Simulation summary

Q: What does r2SCAN+D3(BJ) give for C7H7N5O2S in P-1?
A: The lattice parameter along the a axis is 6.819 Å, the unit-cell edge length b is 7.107 Å, the unit-cell edge length c is 10.16 Å, the calculated density is 1.642 g cm⁻³, the average nearest-neighbor distance is 1.168 Å and the min. H–1NN distance is 1.010 Å.
Measurements on it find a = 7.04, b = 7.171, c = 10.367 Å (single crystal, 296 K, single-crystal X-ray diffraction, on the paper's own axes).

Task: estimate the MS1 result for Ti$_2$N$_2$S in Cmc2$_1$, #36 (-2% uniaxial strain along [001]).
Answer: theoretical bandgap 1.67 eV

Task: estimate the r2SCAN result for InGa$_5$P$_2$Bi$_4$ in P3m1, #156.
Answer: formation energy -0.04 eV/atom

Task: estimate the PBEsol result for ε-FeSi.
Answer: polycrystalline longitudinal sound velocity 8.213 km/s, aggregate shear-wave velocity V$_S$ 4.787 km/s and elastic-constant Debye temperature T$_D$ 717.6 K
Experiment gives FeSi (P213) a Debye temperature of 494 K (epsilon, from Mössbauer f-factor, 300-850 K, Mössbauer spectroscopy).

Q: What does r2SCAN give for intermetallic Ti$_2$PdAuGa$_4$ in Amm2, #38 (on the lattice of Sc2PdAuGa4)?
A: The average nearest-neighbor distance is 2.592 Å and the average of the 17 shortest interatomic distances from the Ti site is 3.174 Å.

Task: estimate the PBEsol result for the barium hafnium zirconium antimonide Ba$_2$HfZrSb$_4$ in P2/m, #10.
Answer: theoretical bandgap 0.00 eV

Q: What does rev-vdW-DF2 give for Ga7AlSe5S3 in P3m1?
A: The atomic volume is 23.7 Å3/atom.

Task: estimate the PBEsol result for the bismuth telluride Bi$_2$Te$_3$ in Imm2, #44.
Answer: atomic volume 34.6 Å3/atom
As measured, Bi2Te3 (R-3m) has a volume of 33.95 Å³/atom (diffraction).

Q: What does B3LYP give for Te2Se in P63mc (started as Cmc21)?
A: The theoretical smallest direct gap is 1.271 eV.

Q: What does r2SCAN+D3(BJ) give for Lu2Br5 in P21/m (+3% uniaxial strain along [010])?
A: The maximum distance from Lu to its first-shell neighbors is 3.025 Å and the mean strain normal to the load axis is -1.071 %.

Q: What does r2SCAN give for intermetallic YSn$_3$ in Pm$\bar{3}$m, #221 (on the lattice of USn3)?
A: The C$_{44}$ is 30.54 GPa, the Poisson's ratio (Hill) is 0.368, the polycrystalline longitudinal sound velocity is 3.574 km/s, the aggregate shear-wave velocity V$_S$ is 1.635 km/s and the elastic-constant Debye temperature T$_D$ is 186.1 K.
As measured, unstrained YSn3 (Pm-3m) has a Debye temperature of 210 K (calorimetric).

Task: estimate the PET-MAD-S 1.6+D3(BJ) (machine-learned potential) result for InSeS in C2/m.
Answer: formation energy -0.66 eV/atom

Q: What does WC give for Ag3In2 in P-3m1?
A: The atomic volume is 20.5 Å3/atom.

Q: What does HSE06 give for cubic BaTiO$_3$ in Pm$\bar{3}$m, #221?
A: The theoretical bandgap is 3.18 eV.
Measurements on BaTiO3 (Pm-3m) find a band gap of 3.41 eV (thermal gap from high-temperature equilibrium conductivity (above 600 C), conductivity minimum vs PO2).

Task: estimate the r2SCAN result for the sodium bismuth tantalum oxide NaBi$_2$TaO$_6$ in R3, #146 (R3 order with 50% unlike pairs).
Answer: theoretical bandgap 3.02 eV

Task: estimate the PBEsol result for Mg3Cd2ZnTe6 in P3m1.
Answer: formation energy -0.59 eV/atom

Q: What does HSE06+D3 give for BiAs5Se6Te3 in P3m1?
A: The atomic volume is 25.2 Å3/atom.

Task: estimate the r2SCAN result for the platinum palladium silicide PtPdSi$_2$ in R3m, #160 (remark: doubtful: it includes the strain energy of another functional's geometry).
Answer: relative total energy (Fm$\bar{3}$m phase taken as zero) -36.63 meV per atom

Q: What does LAK give for intermetallic V$_3$Zn in Pm$\bar{3}$m, #221 (remark: doubtful: it includes the strain energy of another functional's geometry)?
A: The formation energy is 0.03 eV/atom.

Q: What does rVV10 give for C12H14N4O6Zn in P-1?
A: The formation energy is -0.47 eV/atom.

Q: What does r2SCAN give for SnSi$_4$Ge$_5$ in Imm2, #44?
A: The lattice parameter along the a axis is 4.005 Å, the unit-cell edge length b is 4.005 Å, the unit-cell edge length c is 28.32 Å, the calculated density is 4.344 g cm⁻³, the average nearest-neighbor distance is 2.431 Å and the min. Sn–1NN distance is 2.551 Å.

Task: estimate the PET-OMat-S (machine-learned potential) result for intermetallic FePd$_2$Ni in I4/mmm, #139.
Answer: C$_{44}$ 106.6 GPa, Poisson's ratio (Hill) 0.268, polycrystalline longitudinal sound velocity 4.851 km/s, aggregate shear-wave velocity V$_S$ 2.733 km/s and elastic-constant Debye temperature T$_D$ 380.3 K

Q: What does r2SCAN give for Nb (-1% uniaxial strain along [001])?
A: The atomic volume is 18.0 Å3/atom.
Experiment gives unstrained Nb (Im-3m) a volume of 18.07 Å³/atom (diffraction).

Q: What does rVV10 give for intermetallic Mg$_3$LaZr$_2$ in P4/mmm, #123?
A: The formation energy is 0.06 eV/atom.